{"formula": "C7H5NO5", "sg": "P-1", "case": "(001)-plane biaxial strain: +0.75%", "observed": "C7H5NO5 (P-1): a = 5.125, b = 8.776, c = 9.267 Å (single crystal, 120 K, single-crystal diffraction, on the paper's own axes)", "xc": "HSE06+D3", "a-axis length [Å]": 5.115, "b-axis lattice constant [Å]": 8.879, "unit-cell parameter c [Å]": 9.271, "ρ_calc [g cm⁻³]": 1.700, "mean nearest-neighbour distance [Å]": 1.151, "smallest first-neighbour distance of hydrogen [Å]": 0.985}
{"formula": "Mg5Zn", "sg": "Amm2", "case": "+2% biaxial strain in the (100) plane", "xc": "HISS", "V/N [Å3/atom]": 22}
{"formula": "TiRh7", "sg": "Fm-3m", "case": "(110)-plane biaxial strain: +2%", "xc": "SevenNet-l3i5 (machine-learned potential)", "energy relative to the unstrained structure [meV/atom]": 14.14, "average of the two in-plane principal stresses (tension taken as positive) [GPa]": 7.679}
{"formula": "Cd5HgS3Te3", "sg": "Cm", "case": "(001)-plane biaxial strain: -1.6%", "xc": "M06-SX", "calculated band gap Eg [eV]": 1.1}
{"formula": "MgYNO", "sg": "Pca21", "xc": "r²SCAN", "remark": "doubtful", "hole conductivity effective mass (directional harmonic mean) [mₑ]": 0.460}
{"formula": "rhombohedral BiAlO3", "case": "uniaxial strain ∥ [11-20]: +1.2%", "xc": "r²SCAN", "conduction-band effective mass [mₑ]": 0.37}
{"formula": "IrCoRhAl4", "sg": "Amm2", "case": "under biaxial strain of +2% in the (001) plane, other dimensions fixed", "xc": "r²SCAN", "DOS near EF (about ±0.2 eV) [states/eV per atom]": 0.412, "energy relative to the unstrained structure [meV/atom]": 14.29, "average of the two in-plane principal stresses (tension taken as positive) [GPa]": 7.657}
{"formula": "Cs2NiTe2", "sg": "C2/m", "xc": "vdW-DF", "conduction-band effective mass [mₑ]": 0.81}
{"formula": "SO2", "sg": "Aea2", "case": "at 2 GPa", "xc": "evGW0@r2SCAN", "calculated band gap Eg [eV]": 6.4}
{"formula": "SrSbS4", "sg": "P-1", "case": "-1.5% biaxial strain in the (001) plane", "xc": "r²SCAN", "hole conductivity effective mass (directional harmonic mean) [mₑ]": 1.226, "energy relative to the unstrained structure [meV/atom]": 1.949, "average of the two in-plane principal stresses (tension taken as positive) [GPa]": -0.774}
{"formula": "WMo2S2Se4", "sg": "Cm", "xc": "rev-vdW-DF2", "hole conductivity effective mass (directional harmonic mean) [mₑ]": 0.900}
{"formula": "Ta5Se4", "sg": "I4/m", "xc": "PET-OMAD-S (machine-learned potential)", "V/N [Å3/atom]": 18}
{"formula": "RbCrSnSe4", "sg": "P1", "case": "67% unlike-species pairs, P1 ordering", "xc": "r²SCAN", "V/N [Å3/atom]": 30}
{"formula": "MnCu14Sn", "sg": "P4/mmm", "xc": "LDA", "remark": "doubtful: it includes the strain energy of another functional's geometry", "ΔHf [eV/atom]": 0.1}
{"formula": "CsAgAu2Se2", "sg": "C2/m", "case": "under biaxial strain of +1.6% in the (001) plane, other dimensions fixed", "xc": "r²SCAN", "hole conductivity effective mass (directional harmonic mean) [mₑ]": 0.526, "energy relative to the unstrained structure [meV/atom]": 1.701, "average of the two in-plane principal stresses (tension taken as positive) [GPa]": 0.549}
{"formula": "hexagonal InGaO3", "sg": "P63/mmc", "observed": "volume = 11.42 Å³/atom (diffraction)", "xc": "PBEsol", "V/N [Å3/atom]": 12}
{"formula": "Cd6SSe4Te", "sg": "P3m1", "xc": "PBEsol", "ΔHf [eV/atom]": -0.4}
{"formula": "Na2TcF6", "sg": "P-3m1", "xc": "PBEsol", "calculated band gap Eg [eV]": 0.0}
{"formula": "C24H18N6", "sg": "P-1", "case": "under 1 GPa", "observed": "C24H18N6 (P-1): a = 6.899, b = 8.655, c = 9.67 Å (single crystal, 298 K, single-crystal X-ray diffraction, on the paper's own axes)", "xc": "r2SCAN+D3(BJ)", "remark": "doubtful: two programs disagree under rVV10", "unit-cell parameter c [Å]": 9.312, "change in cell volume [%]": -6.827}
{"formula": "CCl2F2", "sg": "Fdd2", "case": "under 3 GPa", "xc": "HSE06+D3", "remark": "doubtful", "conduction-band effective mass [mₑ]": 2.20}
{"formula": "Ca4Bi2O", "sg": "I4/mmm", "case": "+1.5% [100] uniaxial strain, lateral dimensions fixed", "xc": "PET-MAD-S 1.6 (machine-learned potential)", "energy relative to the unstrained structure [meV/atom]": 1.617, "σ (uniaxial, tension positive) [GPa]": 1.311}
{"formula": "NbCu2", "sg": "I4/mmm", "xc": "SG4", "calculated band gap Eg [eV]": 0.0}
{"formula": "Ga4Ge4Te3S", "sg": "Pm", "xc": "LDA", "remark": "doubtful: it includes the strain energy of another functional's geometry", "ΔHf [eV/atom]": -0.3}
{"formula": "Hf5ZrSn2Ge", "sg": "Amm2", "case": "uniaxial strain ∥ [010]: -1.2%", "xc": "SevenNet-0 (machine-learned potential)", "V/N [Å3/atom]": 22}
{"formula": "PtPdAgIn", "sg": "Pmmm", "xc": "PBEsol+DMFT", "calculated band gap Eg [eV]": 0.0}
{"formula": "Bi8Te3", "sg": "R-3m", "case": "at 8 GPa", "xc": "PBEsol", "V/N [Å3/atom]": 30}
{"formula": "Ni3CuInBi", "sg": "P-6m2", "xc": "PBEsol", "V/N [Å3/atom]": 15}
{"formula": "K8NaLi3Sb4", "sg": "Imm2", "xc": "HSE06", "calculated direct band gap [eV]": 1.074}
{"formula": "KLaO2", "sg": "P63/mmc", "case": "under 10 GPa", "xc": "PET-OMat-S (machine-learned potential)", "polycrystalline shear modulus in the Voigt-Reuss-Hill approximation [GPa]": 43.95, "E_VRH [GPa]": 115.3, "elastic constant C11 [GPa]": 193.9, "elastic constant C12 [GPa]": 85.43, "elastic constant C13 [GPa]": 61.48, "elastic constant C33 [GPa]": 136.2}
{"formula": "ZrWCoSi2", "sg": "I-4m2", "case": "(001)-plane biaxial strain: +3%", "xc": "MACE-MPA-0 (machine-learned potential)", "energy relative to the unstrained structure [meV/atom]": 15.15, "average of the two in-plane principal stresses (tension taken as positive) [GPa]": 5.107}
{"formula": "CeSc2In3", "sg": "P4/mmm", "xc": "PET-OMat-S (machine-learned potential)", "elastic constant C44 [GPa]": 56.19, "Voigt-Reuss-Hill Poisson ratio ν_VRH": 0.275, "vL (polycrystal) [km/s]": 3.900, "polycrystalline transverse sound velocity [km/s]": 2.174, "ΘD (elastic) [K]": 249.7}
{"formula": "CuNbMo14", "sg": "Cmmm", "case": "under 2 GPa", "xc": "r²SCAN", "V/N [Å3/atom]": 16}